Calculated properties

With r2SCAN, we obtain for rhombohedral CsGa₇ [#166] an atomic volume of 23.0 A^3/atom. In the lab, CsGa7 (R-3m) shows a volume of 22.97 Å³/atom (diffraction).

With r2SCAN, we obtain for monoclinic Sr₂SiS₄ [#4] an atomic volume of 24.8 A^3/atom.

With HSE06, we obtain for SrBAsO5 [P31] an atomic volume of 12.6 A^3/atom.

With PBEsol, we obtain for C40 CrSi2 [P6222] an atomic volume of 11.6 A^3/atom. In the lab, it shows a volume of 12.02 Å³/atom (diffraction).

Calculations on tetragonal Zr₄CoAg [#123] with r2SCAN yield an atomic volume of 20.0 A^3/atom.

With HSE06, we obtain for orthorhombic germanium monoxide (GeO) [#19] an atomic volume of 15.8 A^3/atom.

Calculations on Nowotny–Juza lithium zinc arsenide with r2SCAN+rVV10 yield an atomic volume of 17.0 A^3/atom.

Calculations on tetragonal CaHfPt₂ [#123] with r2SCAN yield an atomic volume of 19.9 A^3/atom.

With r2SCAN+U, we obtain for monoclinic NiIn₂GeO₆ [#14] an atomic volume of 10.5 A^3/atom.

With r2SCAN, we obtain for Sc3CuGa2 [P-3m1] an atomic volume of 18.1 A^3/atom.

Calculations on tetragonal cesium tetraperoxotantalate (Cs₃Ta(O₂)₄) [#121] with r2SCAN yield an atomic volume of 19.1 A^3/atom.

Calculations on tetragonal Ca₂Cu₆P₅ [#139] with r2SCAN yield an atomic volume of 14.9 A^3/atom.